Calculated properties

Calculations on GaAl<sub>3</sub>P<sub>2</sub>Sb<sub>2</sub> (010) [Cm, No. 8] (4.1 Å film) with TM yield an ionization energy of 5.47 eV.
Calculations on La<sub>2</sub>Pd<sub>3</sub>TiGe<sub>4</sub> [P-4m2, No. 115] with DFT-r2SCAN yield a unit cell dimension a of 4.296 Å and a cell parameter along the c axis of 10.73 Å.
Calculations on Hf5ZrS3 [R3] with DFT-r2SCAN yield an atomic volume of 19.5 Å³ per atom.
Calculations on Mo substituting for Hg in stannite Cu2HgSiTe4 [I-42m] (1 in 4) with PBEsol+DMFT yield a long-time d-shell moment in the paramagnet (maximum over sites) of 2.126 Bohr magnetons and a largest instantaneous d-shell moment m<sub>inst</sub> of 2.628 Bohr magnetons.
With DFT-HSE06, we obtain for a N atom occupying a C lattice site (N<sub>C</sub>) (site 2 of 2) in W<sub>4</sub>C<sub>3</sub> [I4/mmm, No. 139] (1 in 15) a ΔE<sub>sub</sub> of -0.10 eV.
With DFT-PBEsol, we obtain for Ti<sub>4</sub>SnN<sub>2</sub>O [P-6m2, No. 187] a lowest ω<sub>opt</sub>(Γ) (< 0 if imaginary) of 87.40 cm⁻¹.
Calculations on Hf<sub>3</sub>IrAl<sub>3</sub>Si<sub>2</sub> (10-10) [P-62m, No. 189] (11.3 Å film) with r2SCAN+D3(BJ) yield a density of electronic states g(E) within roughly 0.2 eV on either side of the Fermi level of 0.500 states/eV per atom.
Calculations on Re substituting for Ti in 1T-TiSe2 [P-3m1] (11.1% Re) with DFT-PBEsol (remark: doubtful) yield a total spin magnetic moment of the cell of 0.518 Bohr magnetons and a highest spin moment of any atom of 0.368 Bohr magnetons.
With SevenNet-0 (machine-learned potential), we obtain for K2IrBr6 [C2/m] (remark: doubtful: the cell is unstable against strain in DFT) a bulk modulus K of 9 GPa.
With DFT-PBEsol, we obtain for V3CrMn [Cmcm] a bulk modulus K of 240 GPa.
Calculations on Cs<sub>2</sub>K<sub>2</sub>CdP<sub>2</sub> (11-20) [R-3m, No. 166] (8.6 Å film) with DFT-HSE06 yield a theoretical minimum vertical band gap of 0.867 eV.
With DFT-r2SCAN, we obtain for a neutral Se vacancy (site 2 of 4) in CrPSe4 [P-1] (36-atom cell) a theoretical largest energy gap near the Fermi level of 0.796 eV and a theoretical gap between the highest occupied and lowest unoccupied levels of 0.796 eV.
With LAK, we obtain for LiCaAs (100) [P4/nmm, No. 129] (10.5 Å film) a theoretical E<sub>gap</sub> of 1.05 eV.
With HSE06+D3(BJ), we obtain for a sheet of Mo<sub>5</sub>Se<sub>9</sub>Te [Cm, No. 8] (1 layer) (remark: doubtful) an electron affinity of 3.84 eV.
With PBEsol+D3(BJ), we obtain for Mg<sub>2</sub>CuInS<sub>4</sub> (100) [I-42m, No. 121] (5.6 Å film) (remark: doubtful: it includes the strain energy of another functional's geometry) a γ<sub>surf</sub> of 1.35 J m-2.
Calculations on BaVAsO<sub>6</sub> (11-20) [P312, No. 149] (10.0 Å film) with HISS yield a theoretical E<sub>gap</sub> of 4.64 eV.
With DFT-PBEsol, we obtain for CoPdSb2 [P-3m1] an elastic stiffness constant C<sub>13</sub> of 96.22 GPa, an elastic stiffness constant C<sub>33</sub> of 216.7 GPa, an elastic stiffness constant C<sub>44</sub> of 64.69 GPa, a Poisson's ratio (Hill) of 0.328, a longitudinal sound velocity v<sub>l</sub> (polycrystalline) of 4.691 km/s and an isotropic aggregate V<sub>S</sub> of 2.375 km/s.
With r2SCAN+SOC, we obtain for PtAu<sub>3</sub>In<sub>2</sub> (100) [C2/m, No. 12] (12.7 Å film) a density of electronic states g(E) within roughly 0.2 eV on either side of the Fermi level of 0.276 states/eV per atom.
Calculations on La<sub>6</sub>CO<sub>5</sub> (010) [C2/m, No. 12] (5.5 Å film) with HISS yield a density of electronic states g(E) within roughly 0.2 eV on either side of the Fermi level of 0.729 states/eV per atom.
With PET-OMAD-S (machine-learned potential), we obtain for a Zr atom occupying a Nb lattice site (Zr<sub>Nb</sub>) (site 2 of 2) in Ta<sub>2</sub>Nb<sub>3</sub>CN<sub>4</sub> [P-6m2, No. 187] (1 in 12) a ΔE<sub>sub</sub> of -0.60 eV.
With PBEsol+DMFT, we obtain for CoB [Pnma, No. 62] a long-time d-shell moment in the paramagnet (maximum over sites) of 0.055 Bohr magnetons, a largest instantaneous d-shell moment m<sub>inst</sub> of 1.401 Bohr magnetons and a ratio of the quasiparticle effective mass to the band mass of 1.287.
With DFT-HSE06, we obtain for Sn substituting for Al in GaAlNP [P-4m2] (1 in 8) a density of electronic states g(E) within roughly 0.4 eV on either side of the Fermi level of 0.056 states/eV per atom.
With PBEsol+D3(BJ), we obtain for Br<sub>2</sub>ICl [C2/m, No. 12] (remark: doubtful: it includes the strain energy of another functional's geometry) an alloy formation enthalpy from the Cmcm parent compounds BrCl and BrI of -11.69 meV atom⁻¹.
With TM, we obtain for Pd<sub>6</sub>BC [P312, No. 149] a density of electronic states g(E) within roughly 0.4 eV on either side of the Fermi level of 0.415 states/eV per atom and an alloy formation enthalpy from the P6322 parent compounds Pd<sub>3</sub>B and Pd<sub>3</sub>C of -0.073 meV atom⁻¹.
Calculations on an Al atom occupying a Cu lattice site (Al<sub>Cu</sub>) in Cu<sub>2</sub>HgSnS<sub>4</sub> [I-42m, No. 121] (10% Al) with TASK yield a theoretical largest energy gap near the Fermi level of 0.202 eV and a theoretical gap between the highest occupied and lowest unoccupied levels of 0.000 eV. Measurements on undoped Cu2HgSnS4 (I-42m) find a band gap of 0.9 eV (powder, diffuse reflectance).
With DFT-HSE06, we obtain for MgY<sub>4</sub>In<sub>3</sub> (100) [I4/mmm, No. 139] (10.5 Å film) a work function of 3.71 eV.
Calculations on the (111) surface plane of vacancy-ordered double perovskite Rb2PdI6 (film 19.1 angstroms in thickness) with HSEsol yield an electron affinity of 5.41 eV.
Calculations on Sr<sub>6</sub>LiMgPd<sub>6</sub> [C2/m, No. 12] with PET-MAD-S 1.6 (machine-learned potential) yield a ΔE<sub>f</sub> of -0.59 eV per atom.
Calculations on an Au atom occupying an Ag lattice site (Au<sub>Ag</sub>) (site 2 of 2) in Ag<sub>3</sub>PSe<sub>4</sub> [Pmn2<sub>1</sub>, No. 31] (1 in 12) with DFT-r2SCAN yield a ΔE<sub>sub</sub> of 0.32 eV.
With DFT (LDA), we obtain for Y<sub>5</sub>SbBi<sub>4</sub> (100) [Immm, No. 71] (8.8 Å film) a work function of 4.19 eV.
With DFT-PBEsol, we obtain for a neutral Te vacancy defect (Vac<sub>Te</sub>) (3-fold site) in Ag<sub>2</sub>Te<sub>2</sub>Se [P-1, No. 2] (30-atom cell) a theoretical gap between the highest occupied and lowest unoccupied levels of 0.000 eV.
Calculations on a neutral Zr-on-Zn antisite (Zr<sub>Zn</sub>) in ZrCu<sub>9</sub>Zn<sub>2</sub> [C2/m, No. 12] (36-atom cell, from the pure elements) with DFT (LDA) (remark: doubtful: it includes the strain energy of another functional's geometry) yield an E<sub>f</sub> of -1.40 eV.